HSE06 hybrid DFT run on ordered Sc₀.₅Al₀.₅N in No. 166, pressurized to 5 GPa finished: calculated smallest direct gap = 3.830 eV
r2SCAN meta-GGA run on IrCdF₆ in No. 148 (remark: doubtful: two programs disagree under PBEsol) finished: avg. NN distance r_NN = 1.979 angstrom, length of lattice vector a = 5.143 angstrom, c-axis length = 14.63 angstrom, average nearest-neighbor distance at the 6-coordinate Ir site = 1.943 angstrom
r2SCAN meta-GGA run on GaCuIr₂ in No. 225 finished: volume = 13 Å³ per atom
PET-MAD-S 1.6+D3(BJ) (machine-learned potential) run on GaSe in No. 12 (remark: without LO-TO splitting) finished: maximum zone-center phonon frequency (no LO-TO splitting) = 314 cm^-1 [lab value: GaSe (ε, P-6m2): highest zone-centre phonon = 308 cm⁻¹ (298 K, A1' mode, Raman)]
PET-MAD-S 1.6 (machine-learned potential) run on Cs2SrSn2Se3S in Cm finished: incompressibility = 21 GPa
r2SCAN+rVV10 run on NiRe2O8 in P-3m1, +1% biaxial strain in the (0001) plane finished: (0001) out-of-plane strain = -2.078 %
MACE-MPA-0 (machine-learned potential) run on CdMg4STe4 in Imm2 finished: volume = 33 Å³ per atom
r2SCAN meta-GGA run on Mo₅Lu in No. 123 finished: incompressibility = 186 GPa
DFT (PBEsol) run on CsHO in Cmc21 finished: length of lattice vector a = 4.301 angstrom, cell parameter along the b axis = 11.12 angstrom, c-axis length = 4.389 angstrom, mass density = 4.744 g/cm3, avg. NN distance r_NN = 1.632 angstrom, mean nearest-neighbour (NN) distance of cesium for a coordination number of 11 = 3.080 angstrom
r2SCAN meta-GGA run on Cu in No. 225, ε_biax = +0.5% in the (110) plane finished: volume = 11 Å³ per atom [lab value: unstrained Cu (Fm-3m): volume = 11.60 Å³/atom (diffraction)]
DFT (PBEsol) run on GaIrNb in No. 189 (remark: without LO-TO splitting) finished: maximum zone-center phonon frequency (no LO-TO splitting) = 266 cm^-1
PET-OMAD-S (machine-learned potential) run on Cs2KIrBr6 in Fm-3m finished: formation energy per atom = -1.3 eV atom⁻¹
r2SCAN meta-GGA run on RbLi2InBrCl5 in P1 finished: mass density = 2.728 g/cm3, avg. NN distance r_NN = 2.607 angstrom, length of lattice vector a = 6.473 angstrom, cell parameter along the b axis = 6.483 angstrom, c-axis length = 8.536 angstrom, mean nearest-neighbour (NN) distance of chlorine for a coordination number of 3 = 2.564 angstrom
DFT (PBEsol) run on GaHg₂CuTe₄ in No. 82 finished: volume = 30 Å³ per atom
r2SCAN+D3(BJ) run on Sn₂GeSSe₅ in No. 156, under +3.6% shear between [112̄0] and [11̄00] finished: strain energy = 3.768 meV per atom, shearing stress = 1.353 GPa
PET-OMAD-S (machine-learned potential) run on Al₂In₃N₂P₃ in No. 160, +2.4% strain along the [11̄00] axis, no transverse cell relaxation (remark: without LO-TO splitting) finished: maximum zone-center phonon frequency (no LO-TO splitting) = 682 cm^-1